- wolframite-type MnMoO4, (001) in-plane biaxial strain of -2.25%: PBEsol+U net magnetic moment 0.83 μB/atom
- YNiGe2 in Cmcm, +3% biaxial strain in the (010) plane: r2SCAN volume 18.1 Å³/atom
- BaAu2Si in P63/mmc, no. 194: PET-OMAD-S (machine-learned potential) shear modulus (Hill average) 22.85 GPa, Young's modulus (Hill average) 60.74 GPa, elastic constant C11 105.3 GPa, elastic constant C12 54.69 GPa, elastic constant C13 33.95 GPa, elastic constant C33 86.20 GPa
- W4SeTe7 in Pm, no. 6: GW (G0W0@PBE) theoretical smallest direct gap 1.198 eV
- GdInS2 in R-3m, no. 166: MACE-MPA-0 (machine-learned potential) volume 26.9 Å³/atom
- AuIn2 in Fm-3m, +0.75% uniaxial strain along [111]: HSE06 theoretical band gap 0.00 eV; vs measured: unstrained AuIn2 (Fm-3m): band gap = 0 eV (a metal, no gap)
- Ru3Te2 in R32: HSE06 (remark: doubtful: it includes the strain energy of another functional's geometry) formation energy 0.26 eV/atom
- Au2GeSe3 in Imm2, no. 44: r2SCAN density of states within about 0.2 eV of the Fermi level 0.261 states/eV per atom
- Ba2AlSnAs in P21/m, on the lattice of Ba2GaSnAs: r2SCAN mean distance to the nearest neighbour 2.772 Å, mean distance from the Al site to its first shell of neighbours 2.370 Å
- HfSn3SSe7 in P3m1: rVV10 elastic constant C13 16.64 GPa, elastic constant C33 34.92 GPa, elastic constant C44 8.89 GPa, Poisson's ratio (Hill average) 0.274
- CsNa2As in R-3m, no. 166: HSE06 theoretical band gap 0.64 eV
- AuBi in I4/m, no. 87: PBEsol density of states within about 0.2 eV of the Fermi level 0.416 states/eV per atom
- B2 NiTi in Pm-3m: HSE06 volume 13.3 Å³/atom; vs measured: NiTi (P21/m): volume = 13.68 Å³/atom (diffraction)
- Ba2Al2O5 in P4/mmm, no. 123: MACE-MPA-0 (machine-learned potential) lowest optical phonon at the zone centre (negative if imaginary) 102.0 cm⁻¹
- Sr4CaO5 in I4/m, no. 87: PBEsol hole mass (harmonic mean over directions) 0.813 m_e, shear modulus (Hill average) 62.54 GPa, Young's modulus (Hill average) 154.4 GPa, elastic constant C11 187.1 GPa, elastic constant C12 54.95 GPa
- Y2MnRu2 in Immm, no. 71: PBEsol density of states within about 0.2 eV of the Fermi level 0.963 states/eV per atom, spin polarisation near the Fermi level 9.41 %, shear modulus (Hill average) 33.13 GPa, Young's modulus (Hill average) 90.40 GPa, largest spin moment on one atom 2.860 μB, Poisson's ratio (Hill average) 0.364
- Co2AuCuSn4 in P-3m1, no. 164: HSE06 lowest optical phonon at the zone centre (negative if imaginary) 66.14 cm⁻¹
- MgNbVO6 in Cm, no. 8: r2SCAN formation energy -2.82 eV/atom
- VNi2Al in P4/mmm, no. 123, under biaxial strain of +2% in the (001) plane, other dimensions fixed: r2SCAN lowest optical phonon at the zone centre (negative if imaginary) 159.0 cm⁻¹
- MnFe4Co2Pd in I4/mmm, no. 139: MACE-MPA-0 (machine-learned potential) volume 12.3 Å³/atom
- LiBGeO4 in I-4, no. 82, (110) in-plane biaxial strain of +1%: PBEsol lowest optical phonon at the zone centre (negative if imaginary) 225.8 cm⁻¹, mean electronic relative permittivity 3.043, long-wavelength refractive index (mean over directions) 1.744; vs measured: unstrained LiBGeO4 (I-4): refractive index = 1.6857 (at 589 nm, middle principal value)
- Ba3Co in Cmmm: HSE06 density of states within about 0.2 eV of the Fermi level 0.556 states/eV per atom, mean Fermi velocity 3.971 10⁵ m/s
- VO2 in Pnnm, no. 58, same cell size and shape as MnO2: r2SCAN (remark: doubtful) density of states within about 0.2 eV of the Fermi level 0.476 states/eV per atom, spin polarisation near the Fermi level 100 %, largest spin moment on one atom 1.092 μB
- SnGe4Si7 in Cm, no. 8, under biaxial strain of -3% in the (010) plane, other dimensions fixed: PBEsol mean distance to the nearest neighbour 2.346 Å, shortest distance from Si to its first shell of neighbours 2.288 Å, longest distance from Si to its first shell of neighbours 2.496 Å
- GaS in R-3m: LDA (remark: doubtful) mean electron effective mass 0.46 m_e
- Cs4Au2AsP in Amm2: GLLB-SC mean electron effective mass 0.49 m_e
- ZrNi6Ge6 in P6/mmm, no. 191: MACE-MPA-0 (machine-learned potential) formation energy -0.37 eV/atom
- Co4Pd3Ni3 in P3m1: HSE06 net magnetic moment 1.12 μB/atom
- C6H11NO2 in P-1, no. 2, under uniaxial strain of +1.5% in the [010] direction: rVV10 energy relative to the unstrained cell 0.017 meV/atom
- Ge3Sc2Se3Te3 in R3m, no. 160: MS-PBEl density of states within about 0.4 eV of the Fermi level 0.198 states/eV per atom
- CrNi2Ga in Pm-3m, no. 221: MACE-MPA-0 (machine-learned potential) (remark: not the ground state) volume 12.4 Å³/atom
- C8H16N2O8S2 in P-1, no. 2: HISS mean electron effective mass 3.79 m_e